Ca26MgO27 (Fm-3m), temperature: 300, doping: 20; r²SCAN's bands with HSE06's correction to the gap (without spin-orbit coupling); calculated band gap of the band structure used (negative for band overlap) 5.37 eV
SmMgNi4 (F-43m); r²SCAN; crystal density 7.99 g/cm³; formation energy with respect to competing phases -37 meV atom⁻¹; density of states at the Fermi level 0.56 per eV per atom
Ba5Pd3Sn2 (Cmcm); r²SCAN+rVV10; mean atomic volume 34.4 Å³/atom
NdIrGe3H (Cm); r²SCAN; mean atomic volume 17.2 Å³/atom
BaBe2O3 (R-3m); r²SCAN+rVV10; crystal density 4.38 g/cm³; cohesive energy 5.98 eV atom⁻¹
NaTaTe2 (P63/mmc); r²SCAN+rVV10; crystal density 7.68 g/cm³; formation energy with respect to competing phases 46 meV atom⁻¹; cohesive energy 4.25 eV atom⁻¹
Mg3ZnGaTaO8 (R3m), ion: Mn4+; a hybrid's calculation of manganese's light (HSE06 ΔSCF on r²SCAN+U's structure, scaled to measurement); ²E → ⁴A₂ transition energy of Mn⁴⁺ 1.87 eV
ScMo3 (Pm-3n), (110) facet; r²SCAN; work function φ 3.88 eV
RbCoS2 (C2/c), (010) facet; r²SCAN+rVV10; E_surf 0.22 J/m²
CdGa2SeS3 (P2); HSE06+D3; magnetic moment 0.00 Bohr magnetons per atom
10 µm 4H-GaN drift layer doped at 7×10¹⁵ cm⁻³; PBEsol; formation energy with respect to the binary compounds 3.4 meV atom⁻¹
Rh3Cd2Ge (Cmmm); r²SCAN; calculated energy band gap 0.00 eV